Simulation summary

Calculations on Ba2CN2F2 (space group P-3m1) (on the lattice of Sr2CN2F2) with HSE06 yield a calculated min. direct gap of 5.431 eV.
Calculations on Mn3Pb (space group P63/mmc) with HSE06 yield a wavenumber of the lowest-lying optical phonon at the Brillouin zone centre (negative if imaginary) of 66.23 cm⁻¹.
With r²SCAN, we obtain for ZnCd2Te3 (space group Cmc21) a static εr of 10.4.
Calculations on LaPtSbO6 (space group P312) (-1.6% biaxial strain in the (0001) plane) with HSE12 yield a calculated min. direct gap of 4.936 eV.
With WC, we obtain for ZrRu2Sb (space group P4/mmm) a calculated VBM–CBM gap of 0.00 eV.
With HSE06, we obtain for Ag2ZnI4 (space group I-4) (remark: without LO-TO splitting) a highest phonon wavenumber at q = 0 (without LO–TO splitting) of 172 cm⁻¹.
With HSE06, we obtain for Cu3In2GaO6 (space group C2/m) (remark: doubtful) a reciprocal of the direction-averaged inverse hole effective mass of 4.450 m0.
With r2SCAN+D4, we obtain for LiBaSF (space group P4/nmm) a reciprocal of the direction-averaged inverse hole effective mass of 1.156 m0.
With MACE-MPA-0 (machine-learned potential), we obtain for NaCu3O2 (space group P2) an enthalpy of formation of -0.73 eV per atom.
With r²SCAN, we obtain for ZnLaYAl (space group F-43m) a mass per unit volume of 5.251 g/cm³, a mean nearest-neighbour distance of 3.204 angstrom, a unit cell dimension a of 7.399 angstrom and an average nearest-neighbor distance at the 8-coordinate Zn site of 3.204 angstrom.
With AM05, we obtain for TiNb5W2Al4 (space group I4mm) an electronic DOS in a window of about ±0.4 eV centered on the Fermi energy of 0.761 states/eV per atom.
Calculations on RbCdAsBr3Cl3 (space group P1) with PET-OMAD-S (machine-learned potential) (remark: without LO-TO splitting) yield a highest phonon wavenumber at q = 0 (without LO–TO splitting) of 236 cm⁻¹.
Calculations on CaScTaPt2 (space group I-4m2) with WC yield an electronic DOS in a window of about ±0.2 eV centered on the Fermi energy of 0.566 states/eV per atom.
With r²SCAN, we obtain for Cs2KAsF6 (space group Fm-3m) an average volume per atom of 19.6 Å³ per atom.
With LDA, we obtain for Pd5AgS (space group P4/mmm) (remark: doubtful) an electronic DOS in a window of about ±0.2 eV centered on the Fermi energy of 0.523 states/eV per atom.
Calculations on CdZn5SSe5 (space group Pm) (on the lattice of MgZn5SSe5) with PBEsol yield a wavenumber of the lowest-lying optical phonon at the Brillouin zone centre (negative if imaginary) of 37.31 cm⁻¹.
With BEEF-vdW, we obtain for TiW2Sb (space group P4_2/mmc) an average volume per atom of 17.0 Å³ per atom.
Calculations on SrCu2SiS4 (space group I-42m) with HSE06 (remark: doubtful) yield an electron effective mass of 0.48 m0.
With HISS, we obtain for Ti3NbIr2 (space group Cmmm) an electronic DOS in a window of about ±0.2 eV centered on the Fermi energy of 0.347 states/eV per atom.
With WC, we obtain for VPt (space group Pm-3m) a magnetic moment of 1.03 μB/atom.
With LDA, we obtain for Ca4CdAs (space group P4/mmm) an average volume per atom of 29.7 Å³ per atom.
With HSE06, we obtain for WZ InP (-2.4% uniaxial strain along [11-20]) (remark: without LO-TO splitting) a highest phonon wavenumber at q = 0 (without LO–TO splitting) of 339 cm⁻¹. In the lab, unstrained InP (zinc blende (B3), F-43m) shows a highest zone-centre phonon of 306.9 cm⁻¹ (confocal micro-Raman).
With HSE06, we obtain for Pb3Zn3Te5Se (space group Cm) (remark: doubtful: it includes the strain energy of another functional's geometry) an energy relative to the composition-weighted average of PbZnSe2 and PbZnTe2 in their R3m forms of -5.073 meV per atom.
With WC, we obtain for LaMgZn2Al2 (space group P-3m1) an average volume per atom of 20.0 Å³ per atom.
With TM, we obtain for Sr2Ag2Al (space group Immm) an enthalpy of formation of -0.19 eV per atom.
With HLE17, we obtain for zinc-blende SiGe (space group F-43m) a calculated VBM–CBM gap of 1.31 eV. As measured, Si0.5Ge0.5 (alloy, amorphous) has an optical gap of 1.43 eV (film, hydrogenated a-Si,Ge:H, about 50 at.% Ge, magnetron sputtered, Tauc plot).
Calculations on Au8Mn3Cu (space group C2/m) with SevenNet-0 (machine-learned potential) yield a bulk modulus of 108 GPa.
With MACE-MPA-0 (machine-learned potential), we obtain for HfVW (space group P4/nmm) a bulk modulus of 161 GPa.
Calculations on FrKAg2Te2 (space group P-3m1) with PBEsol yield an electron effective mass of 0.06 m0.
With PET-OMAD-S (machine-learned potential), we obtain for WTa2Pt (space group P4/mmm) a stiffness matrix element C44 of 105.7 GPa, a Hill-averaged Poisson ratio of 0.362, a longitudinal sound velocity vl (polycrystalline) of 4.318 km s⁻¹, an aggregate shear-wave velocity VS of 2.006 km s⁻¹ and an elastic Debye temperature θD of 264.6 K.
With HSE06, we obtain for AgErTe2 (space group R-3m) (remark: doubtful) a calculated VBM–CBM gap of 1.63 eV.
With PET-OMAD-S (machine-learned potential), we obtain for Pb3SeTe2 (space group Immm) an average volume per atom of 31.8 Å³ per atom.